Computed values

RbSrBi [P4/nmm] by r2SCAN (remark: without LO-TO splitting) → highest zone-center phonon frequency 130 cm-1
orthorhombic C2 Hf1 N2 Nb3 [Pmmm] by PET-MAD-S 1.6 (machine-learned potential) → shear modulus (Hill average) 136.0 GPa, Young's modulus (Hill average) 346.7 GPa, Poisson's ratio (Hill average) 0.274, longitudinal speed of sound in a polycrystal 6.846 km/s, transverse speed of sound in a polycrystal 3.818 km/s, elastic Debye temperature 563.5 K
trigonal Au1 Pd2 Sb1 Sn1 [P3m1] by r2SCAN → resistivity times mean free path, ρλ (along c) 14.73 10⁻¹⁶ Ω m²
monoclinic ordered Sn₀.₅Ge₀.₅S₂ [P2₁] by r2SCAN+SOC → calculated band gap 2.2 eV
Cu2ScGaSe4 [I-42m] by PBEsol (remark: doubtful) → mean electronic relative permittivity 9.752, long-wavelength refractive index (mean over directions) 3.123
tetragonal Au2 Hf1 In1 [P4/mmm] by HSE06 → volume 20 Å³/atom; vs lab value: Au2 Hf1 In1 (Fm-3m): volume = 17.28 Å³/atom (diffraction)
trigonal C4 Mo1 Ta2 W1 [P3m1], in the Ta₂WMoN₄ lattice by WC → density of states within about 0.2 eV of the Fermi level 0.600 states/eV per atom
orthorhombic B4 Ta2 W1 [Immm] by HSE06 → calculated band gap 0.0 eV